Calculated properties

PbSnGe3Si3 (Pm, no. 6), (001) biaxial strain, ε∥ = +2%, ε⊥ = 0 / r²SCAN (remark: without LO-TO splitting) / highest zone-center phonon frequency: 374 cm⁻¹
monoclinic hafnia (P21/c, no. 14), uniaxial [001] strain of +3% / GGA-PBEsol (remark: without LO-TO splitting) / highest zone-center phonon frequency: 766 cm⁻¹ [measured: unstrained HfO2 (monoclinic, P21/c): highest zone-centre phonon = 774 cm⁻¹ (highest Raman-active mode, Raman spectroscopy)]
EuMg2As2 (P-3m1, no. 164), -1% (0001) biaxial strain / CHGNet 0.3.0 (machine-learned potential) (remark: without LO-TO splitting) / highest zone-center phonon frequency: 225 cm⁻¹
MoW4Ta2 (R-3m, no. 166), uniaxial [0001] strain of +1.6% / PET-MAD-S 1.6 (machine-learned potential) (remark: without LO-TO splitting) / highest zone-center phonon frequency: 206 cm⁻¹
ScGaAl2N4 (P2/m) / GGA-PBEsol (remark: without LO-TO splitting) / highest zone-center phonon frequency: 717 cm⁻¹
AgBS2 (C2/c), -2% biaxial strain in the (001) plane / HSE06+D3 (remark: without LO-TO splitting) / highest zone-center phonon frequency: 852 cm⁻¹
cobalt sulfarsenide (CoAsS) (Pmn21, no. 31) / LDA (remark: without LO-TO splitting) / highest zone-center phonon frequency: 419 cm⁻¹
MgH4O2I2 (C2/m, no. 12) / SevenNet-l3i5 (machine-learned potential) (remark: without LO-TO splitting) / highest zone-center phonon frequency: 3384 cm⁻¹
rock-salt sodium bromide / LDA (remark: without LO-TO splitting) / highest zone-center phonon frequency: 153 cm⁻¹ [measured: NaBr (Fm-3m): highest zone-centre phonon = 135 cm⁻¹ (film, far-infrared transmission)]
LaPtGe2Sn (I4mm, no. 107) / r²SCAN (remark: without LO-TO splitting) / highest zone-center phonon frequency: 218 cm⁻¹
GaNbSc2C (P4/mmm, no. 123) / r²SCAN (remark: without LO-TO splitting) / highest zone-center phonon frequency: 646 cm⁻¹
NbBaP2O8 (C2/m, no. 12), uniaxial [100] strain of +0.75% / MACE-MPA-0 (machine-learned potential) (remark: without LO-TO splitting) / highest zone-center phonon frequency: 1104 cm⁻¹
Ba4SeTe3 (Cmmm, no. 65), (001) biaxial strain, ε∥ = +1.6%, ε⊥ = 0 / GGA-PBEsol (remark: without LO-TO splitting) / highest zone-center phonon frequency: 118 cm⁻¹
AlTa6Si (Pm-3, no. 200) / MACE-MPA-0 (machine-learned potential) (remark: without LO-TO splitting) / highest zone-center phonon frequency: 222 cm⁻¹
SrSc2O4 (C2/m) / rVV10 (remark: without LO-TO splitting) / highest zone-center phonon frequency: 684 cm⁻¹
rock-salt strontium oxide (Fm-3m, no. 225), uniaxial [111] strain of -0.8% / r²SCAN (remark: without LO-TO splitting) / highest zone-center phonon frequency: 217 cm⁻¹ [measured: unstrained SrO (Fm-3m): highest zone-centre phonon = 227 cm⁻¹ (infrared dielectric response)]
Hg2CdSe3 (P3m1, no. 156) / GGA-PBEsol (remark: without LO-TO splitting) / highest zone-center phonon frequency: 182 cm⁻¹
VHfWO6 (P312, no. 149) / PET-OMat-S (machine-learned potential) (remark: not the ground state; without LO-TO splitting) / highest zone-center phonon frequency: 760 cm⁻¹
Pd3TeS3Se2 (Cm, no. 8) / rVV10 (remark: without LO-TO splitting) / highest zone-center phonon frequency: 255 cm⁻¹
BiTaO5 (C2/c, no. 15) / GGA-PBEsol (remark: without LO-TO splitting) / highest zone-center phonon frequency: 892 cm⁻¹
Zn4CuRuLa2 (Amm2, no. 38) / GGA-PBEsol (remark: without LO-TO splitting) / highest zone-center phonon frequency: 196 cm⁻¹
Hg3SbS4 (P-43m, no. 215) / HSE (remark: without LO-TO splitting) / highest zone-center phonon frequency: 216 cm⁻¹
TiCu3 (I4/mmm), on the lattice of TiAl3 / HSE12s (remark: without LO-TO splitting) / highest zone-center phonon frequency: 210 cm⁻¹
GaO (Immm), at 4 GPa / GGA-PBEsol (remark: without LO-TO splitting) / highest zone-center phonon frequency: 585 cm⁻¹
WGe2 (I4/mmm) / HSE (remark: without LO-TO splitting) / highest zone-center phonon frequency: 283 cm⁻¹
In2ZnLaCd (I4mm, no. 107) / SevenNet-0 (machine-learned potential) (remark: without LO-TO splitting) / highest zone-center phonon frequency: 185 cm⁻¹
Ge7Si (Cm), +6.75% shear strain between [100] and [010] / Tersoff (force field) (remark: without LO-TO splitting) / highest zone-center phonon frequency: 426 cm⁻¹
SrSi2-type barium disilicide, uniaxial [001] strain of +1.5% / GGA-PBEsol (remark: without LO-TO splitting) / highest zone-center phonon frequency: 367 cm⁻¹ [measured: BaSi2 (orthorhombic, Pnma): highest zone-centre phonon = 486 cm⁻¹ (film, Raman microscopy)]
V2GaYO8 (I-4, no. 82) / r²SCAN (remark: without LO-TO splitting) / highest zone-center phonon frequency: 857 cm⁻¹
Pd2Tl3 (P-3m1) / MACE-MPA-0 (machine-learned potential) (remark: without LO-TO splitting) / highest zone-center phonon frequency: 130 cm⁻¹
Au2MgBa (R-3m, no. 166) / PET-OMat-S (machine-learned potential) (remark: without LO-TO splitting) / highest zone-center phonon frequency: 240 cm⁻¹
RbO2Cl (Cmcm, no. 63), -0.5% (001) biaxial strain / GGA-PBEsol (remark: without LO-TO splitting) / highest zone-center phonon frequency: 822 cm⁻¹